Formula & Symmetry & Case & expt. & Functional & Remark & Volume [Å³ per atom] \\
\hline
ordered Nb₀.₈₇₅Ta₀.₁₂₅ & I4/mmm & - & - & r²SCAN & - & 18.0 \\
kesterite-type Cu₂ZnSnSe₄ & - & under biaxial strain of -1% in the (001) plane & unstrained Cu2ZnSnSe4 (I-42m): volume = 22.93 Å³/atom (diffraction) & PET-MAD-S 1.6 (machine-learned potential) & - & 23.0 \\
Ti3Mo & Cmcm & - & - & r²SCAN & - & 16.4 \\
Mg2CdHgS3Se & Pm & - & - & r²SCAN & - & 25.0 \\
SrO2 & Cmcm & +1.5% uniaxial strain along [001] & unstrained SrO2 (I4/mmm): volume = 13.76 Å³/atom (diffraction) & r2SCAN+D3(BJ) & - & 17.3 \\
Zn₂TiGeO₆ & R3 & - & - & SevenNet-l3i5+D3(BJ) (machine-learned potential) & - & 10.1 \\
AlVO₄ & F-43m & - & - & r²SCAN & - & 20.9 \\
Ba₃La & Fm-3m & - & - & WC & - & 47.4 \\
B2 CoGa & Pm-3m & - & volume = 11.98 Å³/atom (diffraction) & LAK & - & 12.0 \\
EuZn2GaSi & I4mm & - & - & PET-OMat-S (machine-learned potential) & - & 19.1 \\
HfZrGe₂As₂ & P4mm & - & - & r²SCAN & - & 18.7 \\
SrRuFeGe2 & F222 & - & - & PBEsol & - & 18.0 \\
Al₃PSb₂ & P3m1 & under uniaxial strain of +1.6% in the [0001] direction & - & PET-OMAD-S (machine-learned potential) & - & 26.2 \\
K₂S & Fm-3m & under uniaxial strain of +1% in the [111] direction & unstrained K2S (Fm-3m): volume = 33.65 Å³/atom (diffraction) & PET-OMAD-S (machine-learned potential) & - & 33.0 \\
ordered Si₀.₅Sn₀.₅ & P-6m2 & 2 GPa & - & r2SCAN-L & - & 26.3 \\
BaCu₄As₂ & Cmmm & under biaxial strain of +2.4% in the (100) plane & unstrained BaCu4As2 (R-3m): volume = 18.09 Å³/atom (diffraction) & r²SCAN & - & 19.1 \\
CrCu3Te4 & P-43m & - & - & r²SCAN & - & 26.1 \\
Ta4WRu & P4/mmm & - & - & PET-OMat-S (machine-learned potential) & - & 17.1 \\
HgSbAs & R3m & - & - & PET-OMat-S (machine-learned potential) & doubtful: it relaxed to a cell whose proportions differ from the given one's by over 8% & 30.8 \\
Cd₆S₅Se & P-3m1 & - & - & r²SCAN & - & 20.7 \\
Sc₃Ni & Immm & - & - & BEEF-vdW & - & 20.1 \\
Ruddlesden-Popper Ba₂SnO₄ & - & under biaxial strain of -1.6% in the (001) plane & unstrained Ba2SnO4 (I4/mmm): volume = 16.17 Å³/atom (diffraction) & r²SCAN & - & 16.1 \\
BSi₂Sb & I-42d & - & - & r²SCAN & - & 18.5 \\
AlInPSb & Cm & - & - & r2SCAN+SOC & - & 27.0 \\